First-principles data

LiSmAg₂P₂ (P3̄m1, trigonal)
functional: PET-OMat-S (machine-learned potential)
remark: without LO-TO splitting
ω_max(Γ): 312 1/cm

coesite (SiO₂), +1.6% biaxial strain in the (010) plane
functional: Vashishta (force field)
atomic volume: 12.1 Å^3/atom
lab value: unstrained SiO2 (C2/c): volume 11.39 Å³/atom (diffraction)

C₂H₆Br₂SSe (P2₁/c, monoclinic), at 0.5 GPa
functional: HSE06+D3(BJ)
calculated band gap: 3.40 eV

HfZr₃Co₄Ni₄In₄ (P4̄3m, cubic)
functional: LDA
remark: doubtful: it includes the strain energy of another functional's geometry
E_form: -0.36 eV atom⁻¹